Simulation summary

According to SCAN, Mg$_{2}$BiVN$_{4}$ (space group I$\bar{4}$m2) (keeping the Mg$_{2}$BiNbN$_{4}$ lattice) has a calculated band-gap energy of 0.00 eV.
At the AM05 level, AgTlI$_{2}$ (space group I4/mcm) ((001) plane strained biaxially by -1%) shows a calculated band-gap energy of 1.34 eV.
At the TPSS level, Cr$_{2}$HfTiN$_{4}$ (space group P2/m) (remark: doubtful) shows a calculated band-gap energy of 0.00 eV.
According to vdW-DF-cx, CdPbAsCl (space group P3m1) (P = 4.5 GPa) has a calculated band-gap energy of 0.00 eV.
According to HSE06@PBE, Na$_{2}$Ca$_{2}$AsSb (space group P4mm) has a calculated band-gap energy of 1.48 eV.
At the HSE06 level, MgGe$_{2}$TeO$_{6}$ (space group Fm$\bar{3}$m) shows a calculated band-gap energy of 3.40 eV.
As measured, unstrained ZnO (phase not stated) has a band gap of 3.25 eV (host of activated phosphor). According to PBE0@PBE, B1 zinc oxide ((111) plane strained biaxially by -2%) has a calculated band-gap energy of 3.24 eV.
At the GLLB-SC level, ScGaO$_{3}$ (space group R32) (P = 4 GPa) shows a calculated band-gap energy of 6.50 eV.
In the lab, unstrained ZrSe2 (P-3m1) shows a band gap of 1.12 eV (single crystal, optical absorption). According to HSEsol, 1T-ZrSe2 (space group P-3m1) (on the lattice of SnSe2) has a calculated band-gap energy of 0.78 eV.
According to HSE06@PBE, CdZnF$_{4}$ (space group Cmmm) has a calculated band-gap energy of 5.30 eV.
At the optB88-vdW level, WMoN$_{2}$ (space group Cc) shows a calculated band-gap energy of 0.00 eV.
In experiments on Si0.5Ge0.5 (alloy, amorphous), the optical gap is 1.43 eV (film, hydrogenated a-Si,Ge:H, about 50 at.% Ge, magnetron sputtered, Tauc plot). According to HSE06@PBE, SiGe (space group C2/c) (P = 0.5 GPa) has a calculated band-gap energy of 1.05 eV.
At the LDA level, Al$_{8}$Te$_{3}$Se$_{3}$S$_{2}$ (space group P3m1) shows a calculated band-gap energy of 0.62 eV.
As measured, CaTiO3 (perovskite, Pnma) has a band gap of 3.49 eV (commercial sample). At the r2SCAN level, CaTiO3 (space group Amm2) shows a calculated band-gap energy of 2.69 eV.
According to PBEsol, Nb$_{2}$CO (space group R$\bar{3}$m) (uniaxial strain ε = +1% along [1$\bar{1}$00]) has a calculated band-gap energy of 0.00 eV.
According to r2SCAN+D3(BJ), RbLiH$_{2}$O$_{2}$ (space group Pm) has a calculated band-gap energy of 3.53 eV.
At the LDA level, nevskite (bismuth monoselenide) shows a calculated band-gap energy of 0.00 eV.
According to HSE06, diamond-cubic germanium has a calculated band-gap energy of 0.79 eV.
In the lab, unstrained HfO2 (monoclinic, P21/c) shows a band gap of 5.7 eV. According to PBE, m-hafnia ((001) plane strained biaxially by +1.2%) has a calculated band-gap energy of 4.13 eV.
At the r2SCAN level, Sb3Te4 (space group P63/m) shows a calculated band-gap energy of 0.00 eV.
According to r2SCAN, a sheet of Ga4SeS3 (+1.6% uniaxial strain in its plane, at right angles to a shortest lattice vector) has a calculated band-gap energy of 2.56 eV.
At the HSE06@PBE level, Ga$_{2}$AlP$_{3}$ (space group I$\bar{4}$m2) shows a calculated band-gap energy of 2.26 eV.
According to r2SCAN, Al$_{3}$B$_{3}$N$_{5}$P (space group Amm2) has a calculated band-gap energy of 0.00 eV.
According to HSE06@PBE, In$_{2}$GaAlO$_{6}$ (space group P$\bar{6}$m2) (uniaxial strain ε = -0.8% along [0001]) has a calculated band-gap energy of 3.18 eV.
At the RPBE level, α-lithium aluminum oxide (uniaxial strain ε = -0.5% along [0001]) shows a calculated band-gap energy of 5.98 eV.
At the HSE06@PBE level, Ca6PSbCl6 (space group P4/mmm) (on the lattice of Ca6PAsCl6) shows a calculated band-gap energy of 2.66 eV.
At the HSEsol level, epsilon-cobalt monosilicide ((001) plane strained biaxially by -1.5%) shows a calculated band-gap energy of 0.00 eV.
In experiments on unstrained LaAlO3 (perovskite), the band gap is 5.6 eV (d-state bandgap). At the GW (G0W0@PBE) level, cubic LAO ((001) plane strained biaxially by +0.75%) shows a calculated band-gap energy of 4.62 eV.
At the LDA level, BiSbS$_{3}$ (space group Cm) shows a calculated band-gap energy of 0.54 eV.
According to LAK, W$_{2}$MoO$_{9}$ (space group Cmmm) ((001) plane strained biaxially by +1.6%) has a calculated band-gap energy of 0.67 eV.
At the LDA level, Na$_{2}$ZnSnO$_{4}$ (space group P$\bar{1}$) shows a calculated band-gap energy of 2.04 eV.
According to PBEsol, ZrTi$_{3}$Si$_{3}$Ge (space group Pm) ((010) plane strained biaxially by -0.75%) has a calculated band-gap energy of 0.00 eV.